First-principles data

- B8 MgTe: PBEsol atomic volume 25.8 A^3/atom; vs experiment: MgTe (P63mc): volume 33.00 Å³/atom (diffraction)